Simulation summary

- nickel monosilicide (space group Pmmn): MACE-MPA-0 (machine-learned potential) (remark: doubtful: it relaxed to a cell whose proportions differ from the given one's by over 8%) formation energy -0.46 eV per atom; vs observed: NiSi (Pnma): formation enthalpy -20.6 kcal/mol (298 K)
- ordered Mg0.75Zn0.25O (space group C2/m): MACE-MPA-0 (machine-learned potential) formation energy -2.49 eV per atom
- Hf2N2S (space group P63/mmc): GGA-PBEsol (remark: doubtful) formation energy -1.85 eV per atom
- Y2MnIrPb2 (space group P-4m2): RPBE formation energy -0.30 eV per atom
- AgPNCl (space group R3m): rev-vdW-DF2 formation energy 0.25 eV per atom
- ordered Hf0.75Zr0.25S2 (space group Amm2): SevenNet-0 (machine-learned potential) formation energy -1.39 eV per atom
- MgTiOs2C4 (space group P4mm): PET-OMat-S (machine-learned potential) formation energy 0.45 eV per atom
- TaW2MoSe8 (space group Pmm2): PET-OMat-S (machine-learned potential) (remark: doubtful: it includes the strain energy of another functional's geometry) formation energy -0.62 eV per atom
- lithium niobate-type magnesium titanate: GGA-PBE (remark: doubtful: it includes the strain energy of another functional's geometry) formation energy -2.91 eV per atom; vs observed: MgTiO3 (R-3): formation enthalpy -1570 kJ/mol (298 K, Kubaschewski's thermochemical tables)
- VFe6Ge6 (space group P6/mmm): GGA-PBE formation energy -0.13 eV per atom
- ordered HgTe0.375Se0.25S0.375 (space group P4mm): GGA-PBE formation energy 0.14 eV per atom
- CoPd3Ge2Si2 (space group P4mm): GGA-PBEsol formation energy -0.43 eV per atom